{"formula": "chalcopyrite AgGaS2", "case": "on the r2SCAN structure", "xc": "HLE17", "calculated least direct gap [eV]": 1.96, "lab value": "band gap = 2.64 eV (chalcopyrite)"}
{"formula": "chalcopyrite CuGaS2", "sg": "I-42d", "xc": "vdW-DF2", "energy of formation [eV per atom]": -0.64}
{"formula": "β-PbF2", "xc": "PBE+D3", "static permittivity": 29.6, "lab value": "static permittivity = 29.3 (cubic, temperature doubtful, printed as about 20 K)"}
{"formula": "Pb7O4(BO3)Br3", "sg": "C2/c, no. 15", "case": "on the r2SCAN structure", "xc": "r²SCAN0", "calculated least direct gap [eV]": 3.83}
{"formula": "ZrCl4", "sg": "P2/c, no. 13", "xc": "r²SCAN+rVV10", "volume [Å³ per atom]": 27.2, "lab value": "volume = 27.82 Å³/atom (diffraction)"}
{"formula": "Ba6Al4(B6O13)(B6O14)(BO3)2", "sg": "P-1, no. 2", "xc": "vdW-DF2", "lattice constant a [Å]": 7.155, "lattice constant b [Å]": 14.158, "lattice constant c [Å]": 15.018, "cell angle α [degrees]": 86.70, "cell angle β [degrees]": 88.88, "cell angle γ [degrees]": 83.57}
{"formula": "olivine Tm2ZnS4", "xc": "HSEsol", "energy of formation [eV per atom]": -1.94}
{"formula": "calcite-type FeBO3", "xc": "r²SCAN+U, harmonic", "remark": "with Born charges and ε∞ in PBEsol+U", "highest phonon at Γ with LO-TO splitting [cm⁻¹]": 1343}
{"formula": "α-Sm", "sg": "R-3m", "xc": "hybrid DFT (HSE06)", "remark": "4f moments left out", "spin moment of Sm [μB]": 0.28, "lab value": "ordered moment = 0.1 μB (rhombohedral, for Sm)"}
{"formula": "hexagonal Mn3Ge", "sg": "P63/mmc", "xc": "PBE0", "net moment [μB per atom]": 1.07, "lab value": "Mn3Ge (D0_22, I4/mmm): saturation moment per atom = 0.23 μB (298 K, composition Mn3.4Ge)"}
{"formula": "SrIn2As2", "sg": "P63/mmc", "xc": "AM05", "volume [Å³ per atom]": 28.0}
{"formula": "rocksalt RbCl", "sg": "Fm-3m, no. 225", "xc": "PBE+D3", "highest phonon at Γ with LO-TO splitting [cm⁻¹]": 171, "LO phonon at Γ [cm⁻¹]": 171, "lab value": "zone-centre LO phonon = 173 cm⁻¹ (NaCl structure, 80 K, inelastic neutron scattering)"}
{"formula": "zinc-blende HgSe", "sg": "F-43m", "xc": "B3LYP", "energy of formation [eV per atom]": -0.18, "lab value": "formation enthalpy = -59.5 kJ/mol, or -0.308 eV/atom (298 K)"}
{"formula": "zinc-blende ZnS", "sg": "F-43m", "xc": "AM05", "elastic constant C33 [GPa]": 105, "elastic constant C44 [GPa]": 49.2, "elastic constant C66 [GPa]": 49.2, "lab value": "C44 = 46.2 GPa (cubic ZnS structure)"}
{"formula": "NaCl-type ThN", "xc": "SCAN", "energy of formation [eV per atom]": -1.69, "lab value": "formation enthalpy = -391.2 kJ/mol (298.15 K, National Bureau of Standards selected value)"}
{"formula": "rhombohedral TiF3", "sg": "R-3c", "xc": "PBE+D3", "energy of formation [eV per atom]": -3.29, "lab value": "formation enthalpy = -343.1 kcal/mol (298 K)"}